{"formula": "Li4Fe3CoS8", "sg": "R-3m", "xc": "LDA", "magnetization M [μB per atom]": 0.19}
{"formula": "Sr3ZrTi2O9", "sg": "No. 123", "case": "+1.5% biaxial strain in the (001) plane", "xc": "PBE", "calculated minimum direct band gap [eV]": 2.078}
{"formula": "MoAg", "sg": "Cmmm", "xc": "PET-OMat-S (machine-learned potential)", "ΔE_f [eV per atom]": 0.50}
{"formula": "In4PAs3", "sg": "No. 8", "xc": "rSCAN", "ΔE_f [eV per atom]": -0.38}
{"formula": "antifluorite Mg2Sn", "sg": "Fm-3m", "experiment": "volume = 25.80 Å³/atom (diffraction)", "xc": "r2SCAN+D3(BJ)", "mean atomic volume [A^3/atom]": 25.1}
{"formula": "cubic barium titanium oxide", "sg": "No. 221", "case": "+1% biaxial strain in the (001) plane", "experiment": "unstrained BaTiO3 (P4mm): highest zone-centre phonon = 515 cm⁻¹ (single crystal, Raman)", "xc": "rigid-ion Morse (force field)", "remark": "without LO-TO splitting", "top zone-centre optical mode [cm^-1]": 643}
{"formula": "BaSrFeBiO6", "sg": "No. 216", "case": "+2.4% biaxial strain in the (001) plane", "xc": "PBEsol", "remark": "not the ground state", "mean atomic volume [A^3/atom]": 14.2}
{"formula": "Sr2HfSnO6", "sg": "P4/mmm", "case": "at 10 GPa", "xc": "PBEsol", "electron effective mass m* [m_e]": 0.33}
{"formula": "WTe2 (tungsten(IV) telluride)", "case": "freestanding sheet", "xc": "rSCAN", "IP [eV]": 4.91}
{"formula": "Pt2GeSi", "sg": "No. 51", "case": "-1% biaxial strain in the (001) plane", "xc": "r2SCAN", "longest Ge–neighbour distance in the first coordination sphere [Å]": 2.573, "ε_⊥ (normal to the (001) plane) [%]": 0.736}
{"formula": "CoCl2 (cobalt dichloride)", "case": "freestanding sheet", "xc": "RPBE", "largest atomic spin magnetic moment [Bohr magnetons]": 2.496}
{"formula": "Sc2InAlN4", "sg": "No. 123", "xc": "vdW-DF-cx", "bulk modulus B_0 [GPa]": 192}
{"formula": "Sn2SSe", "sg": "No. 25", "case": "-1.5% uniaxial strain along [010]", "xc": "PBEsol", "energy difference ΔE with respect to the unstrained lattice [meV per atom]": 2.708, "uniaxial stress (tension positive) [GPa]": -2.314}
{"formula": "Sn3GeSi2N8", "sg": "No. 6", "case": "+2% biaxial strain in the (001) plane", "xc": "PBE", "mean atomic volume [A^3/atom]": 14.3}
{"formula": "CdSnO2", "sg": "No. 6", "xc": "PBE+D3(BJ)", "mean atomic volume [A^3/atom]": 17.2}
{"formula": "Ag3SnP7", "sg": "P21/m", "xc": "LDA", "hole effective mass (harmonic mean over directions) [m_e]": 0.513}
{"formula": "half-Heusler yttrium platinum antimonide", "case": "-1% biaxial strain in the (001) plane", "experiment": "unstrained YPtSb (F-43m): band gap = 0.16 eV (high-temperature resistivity)", "xc": "HSE06", "calculated minimum direct band gap [eV]": 1.081}
{"formula": "InGaAl2N4", "sg": "No. 8", "case": "+3% uniaxial strain along [001]", "xc": "PBE", "longest Ga–neighbour distance in the first coordination sphere [Å]": 2.084, "mean strain normal to the load axis [%]": -0.728}
{"formula": "33R-carborundum", "case": "-1% uniaxial strain along [1-100]", "experiment": "unstrained SiC (33R, R3m): a = 3.073, c = 82.94 Å (hexagonal axes); unstrained SiC (α (6H), P63mc): density = 3.2 g/cm³", "xc": "LDA", "unit-cell parameter c [Å]": 82.84, "crystal density [g cm⁻³]": 3.281, "mean nearest-neighbor separation [Å]": 1.868, "minimum first-shell coordination distance d_min of Si [Å]": 1.867, "longest Si–neighbour distance in the first coordination sphere [Å]": 1.886, "mean strain normal to the load axis [%]": 0.156}
{"formula": "LaSc2S4Br", "sg": "P4/mmm", "xc": "PBEsol", "calculated minimum direct band gap [eV]": 0.682}
{"formula": "WMoSe3Te", "sg": "No. 156", "xc": "GW (G₀W₀@LDA)", "remark": "doubtful", "calculated E_gap [eV]": 0.94}
{"formula": "ZnPbSe2", "sg": "No. 166", "xc": "PET-OMAD-S (machine-learned potential)", "G_H [GPa]": 20.13, "modulus of elasticity (Hill average) [GPa]": 54.48, "C11 [GPa]": 80.70, "C12 [GPa]": 52.75, "C13 [GPa]": 46.89, "C33 [GPa]": 104.1}
{"formula": "Li2TaNbO6", "sg": "No. 146", "case": "+0.75% biaxial strain in the (0001) plane", "xc": "MACE-MPA-0 (machine-learned potential)", "energy difference ΔE with respect to the unstrained lattice [meV per atom]": 0.802, "half-trace of the in-plane stress tensor (compression negative) [GPa]": 1.545}
{"formula": "SnPbZr2O6", "sg": "No. 25", "xc": "WC", "remark": "doubtful: it includes the strain energy of another functional's geometry", "ΔE_f [eV per atom]": -2.51}